Compound; Space group; Case; Theory; Remark; Result; lab value
BaSrAu2P2; P-3m1; -; HSE06; without LO-TO splitting; highest optical phonon frequency at Γ 200 cm^-1; -
Sc3AlO; Pm-3m; -; r2SCAN; -; bulk resistivity at room temperature 31.7 μΩ cm; -
orthorhombic MoTiV2S8; No. 25; -; r2SCAN+D3(BJ); without LO-TO splitting; highest optical phonon frequency at Γ 433 cm^-1; -
TaNbMo; Imma; -; optB86b-vdW; doubtful: it includes the strain energy of another functional's geometry; formation energy from the elements 0.04 eV/atom; -
monoclinic Au3Ti2; No. 12; -; EAM (force field); -; volume per atom 17.8 A^3/atom; -
NbHfTaC3; Imm2; -; LDA; -; density of states within about 0.2 eV of the Fermi energy 0.289 states/eV per atom; -
hexagonal AsTeCl; No. 186; -; LDA; -; CBM effective mass 0.17 m₀; -
chalcopyrite BeSiN2; -; -; PBEsol; -; volume per atom 8.3 A^3/atom; BeSiN2 (Pna21): volume 8.36 Å³/atom (diffraction)
trigonal Al2Nb3ZrC2; No. 156; -; vdW-DF2; -; volume per atom 16.0 A^3/atom; -
ZnHgSeTe; P3m1; -; PBEsol; -; lowest zone-center optical phonon frequency (negative if imaginary) 20.70 cm^-1; -
trigonal Nb2Ta2CN; No. 156; -1% biaxial strain parallel to (0001); HSE06; -; theoretical VBM–CBM gap 0.00 eV; -
rhombohedral Ge2C3; No. 160; -; PBEsol; -; lowest zone-center optical phonon frequency (negative if imaginary) 100.8 cm^-1; -